Calculated properties

Formula	Space group	Method	Cell volume per atom [Å3/atom]	experimental value
hexagonal Mn2Nb	P6_3/mmc	PET-OMat (a learned potential that was trained on PBE), at its own relaxed structure and not DFT's	13.2	-
cubic praseodymium dihydride	-	HSE06	14.2	volume 13.99 Å³/atom (diffraction)
daubréelite (iron thiochromite)	-	MS2	17.8	volume 17.85 Å³/atom (diffraction)
monoclinic tungstic oxide	P2_1/c	B3LYP	14.2	volume 13.24 Å³/atom (diffraction)
rocksalt europium monosulfide	Fm-3m	optB88-vdW	24.8	volume 26.58 Å³/atom (diffraction)
Ba2B10O17	P-1	vdW-DF2	11.3	volume 10.64 Å³/atom (296 K, diffraction)
BiCdO2Cl	P21/m	SCAN	18.9	volume 18.65 Å³/atom (293 K, diffraction)
Eu2O2(SO4)	C2/c	LDA	11.8	volume 12.36 Å³/atom (diffraction)